Computed values

Within DFT (PBEsol), Mg₅NbO₆ in No. 12 is found to have a polycrystalline Poisson's ratio ν (Hill average) of 0.271, an aggregate compressional wave velocity VP of 7.884 km/s, a shear sound speed (polycrystalline) of 4.418 km/s and a Debye temperature from elastic constants of 684.4 K.
Within r2SCAN meta-GGA, Ba2GaVO6 in Fm-3m is found to have a polycrystalline Poisson's ratio ν (Hill average) of 0.258, an aggregate compressional wave velocity VP of 6.772 km/s, a shear sound speed (polycrystalline) of 3.866 km/s and a Debye temperature from elastic constants of 553.9 K.
Mg2V2IBr7 in Cm was studied in rVV10 (remark: not the ground state), where its polycrystalline Poisson's ratio ν (Hill average) equals 0.278.
Measurements on GaSb (F-43m) find a Poisson's ratio of 0.248 (isotropic average of measured elastic constants), a Vickers hardness of 4.2 GPa (sphalerite), a longitudinal speed of sound of 4.26 km/s (298 K), a transverse speed of sound of 2.52 km/s and a Debye temperature of 266 K (zincblende, 300 K). Within r2SCAN meta-GGA, cubic GaSb is found to have a polycrystalline Poisson's ratio ν (Hill average) of 0.238, a Vickers hardness HV from an empirical formula of 5.128 GPa, an aggregate compressional wave velocity VP of 4.231 km/s, a shear sound speed (polycrystalline) of 2.482 km/s and a Debye temperature from elastic constants of 267.2 K.
Within BEEF-vdW, SrCa₃Pt in No. 221 is found to have a polycrystalline Poisson's ratio ν (Hill average) of 0.253, an aggregate compressional wave velocity VP of 3.644 km/s, a shear sound speed (polycrystalline) of 2.096 km/s and a Debye temperature from elastic constants of 205.2 K.
Cu3Au-type ZrPt₃ was studied in r2SCAN meta-GGA, where its polycrystalline Poisson's ratio ν (Hill average) equals 0.300, its aggregate compressional wave velocity VP equals 4.772 km/s, its shear sound speed (polycrystalline) equals 2.551 km/s and its Debye temperature from elastic constants equals 334.6 K.
Within DFT (PBEsol), NbIrSi in F-43m is found to have a polycrystalline Poisson's ratio ν (Hill average) of 0.324, an aggregate compressional wave velocity VP of 5.767 km/s, a shear sound speed (polycrystalline) of 2.946 km/s and a Debye temperature from elastic constants of 381.9 K.
Ba₄O₃F in No. 221 was studied in DFT (PBEsol), where its polycrystalline Poisson's ratio ν (Hill average) equals 0.289, its aggregate compressional wave velocity VP equals 4.425 km/s, its shear sound speed (polycrystalline) equals 2.409 km/s and its Debye temperature from elastic constants equals 292.6 K.
Within r2SCAN meta-GGA, zincblende Si₀.₅Ge₀.₅ (under 1.5 GPa) is found to have a polycrystalline Poisson's ratio ν (Hill average) of 0.212, an aggregate compressional wave velocity VP of 6.689 km/s, a shear sound speed (polycrystalline) of 4.045 km/s and a Debye temperature from elastic constants of 483.0 K.
CaYSi₂ in No. 38 was studied in DFT (PBEsol), where its polycrystalline Poisson's ratio ν (Hill average) equals 0.210, its aggregate compressional wave velocity VP equals 6.469 km/s, its shear sound speed (polycrystalline) equals 3.920 km/s and its Debye temperature from elastic constants equals 461.6 K.
antiperovskite La₃InO was studied in DFT (PBEsol), where its polycrystalline Poisson's ratio ν (Hill average) equals 0.268, its aggregate compressional wave velocity VP equals 4.184 km/s, its shear sound speed (polycrystalline) equals 2.356 km/s and its Debye temperature from elastic constants equals 266.3 K.
La₂YSc in No. 47 was studied in DFT (PBEsol) (remark: doubtful: it relaxed to a cell whose proportions differ from the given one's by over 8%), where its polycrystalline Poisson's ratio ν (Hill average) equals 0.249, its aggregate compressional wave velocity VP equals 3.454 km/s, its shear sound speed (polycrystalline) equals 1.996 km/s and its Debye temperature from elastic constants equals 210.8 K.